Computed values

r2SCAN gives NbMo3N (niobium molybdenum nitride) [P4/nmm, no. 129] a net magnetic moment μ of 0.0 μB per atom. r2SCAN+rVV10 predicts that the (01-1) ordered ReSe0.5S1.5 surface [P-1, no. 2] has a surface energy per unit area of 0.7 J m⁻². In experiments on HfC (Fm-3m), the density is 12.76 g/cm³ (fcc) and the cohesive energy is 380 kcal/mol. r2SCAN+rVV10 gives rock-salt HfC [Fm-3m, no. 225] a theoretical density of 12.74 g/cm3, an atomization energy per atom of 8.32 eV per atom and an electronic density of states at the Fermi level N(EF) of 0.116 per eV per atom. PBE0 predicts that LuMgF5 [P21/c] has a mean atomic volume of 13 Å³/atom. HSE06+D3 gives Na4SrBi2 intermetallic [R-3m, no. 166] a theoretical electronic band gap of 0.6 eV. r2SCAN gives ErMnCo intermetallic [Imma, no. 74] (remark: 4f moments left out) a net magnetic moment μ of 1.3 μB per atom. HSE06 gives PbGeSe2 [R3m, no. 160] a theoretical electronic band gap of 0.7 eV. Boltzmann equation in PET-OMat, on a structure that the potential relaxed and DFT didn't, with Sc's mass set to 96 predicts that RbNaScMoO4 [R3m, no. 160] (temperature: 300, mass of: Sc, mass: 96.0) has a proportion of lattice thermal conductivity due to intermode tunnelling at 300 K (Boltzmann transport, ML interatomic potential, modified mass for one element) of 3.86 %, a proportion of heat-carrying phonon scattering due to 4-phonon interactions at 300 K (Peierls-Boltzmann equation, machine-learning force field, one element assigned a different mass) of 10.6 %, a phonon mean free path at 50% cumulative lattice thermal conductivity at 300 K (BTE, machine-learning potential, one element's mass changed) of 14.0 nm, a lattice thermal conductivity along the a axis at 300 K from the Boltzmann transport equation using a machine learning interatomic potential, with the mass of one element altered of 8.70 W m⁻¹ K⁻¹, a κL along b at 300 K (BTE, MLIP, one element's mass modified) of 8.70 W m⁻¹ K⁻¹ and a lattice thermal conductivity along the c axis at 300 K (BTE, machine-learning potential) with the atomic mass of one element changed of 2.62 W m⁻¹ K⁻¹. r2SCAN predicts that the (10-10) surface of ZnBe31O32 (zinc beryllium oxide) [P3m1, no. 156] has a surface energy per unit area of 1.4 J m⁻². the Bethe-Salpeter equation for an X-ray absorption spectrum (on r2SCAN's bands) predicts that (NO)(PF6) [R3, no. 146] has a BSE-calculated cross-section σ at the first peak of the nitrogen K-edge NEXAFS spectrum of 17.28 Mb. r2SCAN+U gives Fe2O2(SO4) [I4/mcm] a net magnetic moment μ of 0.0 μB per atom. r2SCAN+rVV10 gives the (001) surface of Ni5AlTe2 (nickel aluminum telluride) [I4/mmm, no. 139] an E_vac − EF of 4.4 eV. HSE06 gives KSn2Br5 (potassium tin bromide) [I4/mcm, no. 140] a theoretical electronic band gap of 3.0 eV. r2SCAN predicts that the (001) surface of GdYAl2O6 (gadolinium yttrium aluminum oxide) [Pmn2_1, no. 31] has a surface energy per unit area of 1.8 J m⁻². As measured, K3Bi2V3O12 (C2/c) has a volume of 15.81 Å³/atom (diffraction). r2SCAN gives K3Bi2V3O12 (potassium bismuth vanadium oxide) [C2/c, no. 15] a mean atomic volume of 16 Å³/atom. r2SCAN predicts that the (1-10) surface of Cs2LuGaO4 (cesium lutetium gallium oxide) [P1, no. 1] has a surface energy per unit area of 0.7 J m⁻². r2SCAN gives Zr3Nb4Zn2 intermetallic [I4/mmm, no. 139] a theoretical density of 7.62 g/cm3, a decomposition energy (negative if stable) of 17 meV per atom, an atomization energy per atom of 5.19 eV per atom and an electronic density of states at the Fermi level N(EF) of 0.93 per eV per atom. DD-RSH-CAM with spin-orbit coupling gives Sr3HgHf2Zr2O12 [P1, no. 1] a theoretical bandgap difference (lowest direct − fundamental, DD-RSH-CAM) of 0.02 eV. r2SCAN gives the (0001) TlPb2LaSnSe4S surface [P6_3mc, no. 186] (remark: may be polar) a surface energy per unit area of 0.3 J m⁻². r2SCAN+rVV10 predicts that TiP2O7 [Fdd2, no. 43] has an E_f of -2.6 eV per atom. r2SCAN predicts that orthorhombic ZnSnN2 [Pna2_1, no. 33] (temperature: 300) has a max. principal κL (300 K, BTE, r2SCAN) of 45.52 W m⁻¹ K⁻¹, an isotopically pure average lattice thermal conductivity at 300 K (r2SCAN, BTE) of 51.78 W m⁻¹ K⁻¹, a 4-phonon to total scattering rate ratio for heat-carrying modes (phonon BTE, r2SCAN, 300 K) of 5.5 %, a Λ50 at 300 K (phonon BTE, r2SCAN) of 262.3 nm, a κL along a at 300 K (BTE, r2SCAN) of 43.53 W m⁻¹ K⁻¹ and a r2SCAN lattice thermal conductivity κL in the b direction at 300 K from the phonon Boltzmann equation of 43.90 W m⁻¹ K⁻¹. r2SCAN+D4 gives Zr4N4SeBr2 [R-3m, no. 166] an E_f of -1.9 eV per atom. As measured, HfO2 (P21/c) has a smallest direct gap of 5.61 eV (monoclinic, powder, 300 K, diffuse reflectance), a band gap of 5.7 eV (monoclinic) and a density of 10.3 g/cm³ (monoclinic, powder). PBE0 predicts that monoclinic HfO2 [P2_1/c, no. 14] has a theoretical minimum direct energy gap of 6.55 eV, a theoretical SOC-corrected band gap of 6.48 eV, a theoretical density of 10.08 g/cm3 and a decomposition energy (negative if stable) of -380 meV per atom. r2SCAN+rVV10 gives GeSe2 [P2_1/c, no. 14] a mean atomic volume of 28 Å³/atom. Meep, on r2SCAN with the gap of HSE06 gives TlGa4Al3I16 [P1] a polarization extinction ratio (PER) of the wire grid at 193 nm of 31.5 dB and a wire grid polarizer transmission (193 nm) of 29 %. r2SCAN predicts that LiBeSc2Ti4N7 [R3m, no. 160] has a theoretical density of 4.65 g/cm3, a decomposition energy (negative if stable) of 70 meV per atom, an atomization energy per atom of 6.13 eV per atom and an electronic density of states at the Fermi level N(EF) of 0.29 per eV per atom. r2SCAN gives MoAl2 intermetallic [P6_222, no. 180] an intermediate-to-maximum principal plasma frequency ratio of 0.84, a total solar absorptance of a smooth, flat surface of 46 %, a light transmittance τv of a layer of thickness 10 nm under daylight illumination of 50 %, a quasi-static Q_LSPR (−ε1/ε2) at 300 nm of 0.00, a reflectance (300 nm) of 36 % and a difference in reflectivity between polarization directions at a wavelength of 300 nm of 2 points. r2SCAN, from the Fermi surface gives Y2Te3S2 [Cmcm, no. 63] a ⟨ħω_p⟩ of 6.20 eV. r2SCAN+rVV10 predicts that Au2HgZn2 [I4/mmm] has a current spin polarization (I_maj − I_min)/(I_maj + I_min) of 0.00 %, an rms electron velocity at the Fermi level of 12.86 10⁵ m/s, an ωp,min over all directions of 7.22 eV, a ρλ figure of merit of 9.2 10⁻¹⁶ Ω m², a ρ × λ (best axis) of 8.2 10⁻¹⁶ Ω m² and a ρλ along the worst axis of 12.3 10⁻¹⁶ Ω m². HSE06 gives Na2AuBi intermetallic [Cmcm, no. 63] a theoretical minimum direct energy gap of 0.70 eV. r2SCAN+rVV10 predicts that CH3NH3Na2InSi(BF4)2F6 [R3m, no. 160] has a theoretical electronic band gap of 5.3 eV. Experimentally, As2Te2Se (amorphous) has an optical gap of 0.83 eV (298 K, photon energy where absorption coefficient is about 8 cm-1, optical transmission). HSE06+D3 gives As2Te2Se [R-3m, no. 166] a theoretical electronic band gap of 0.8 eV.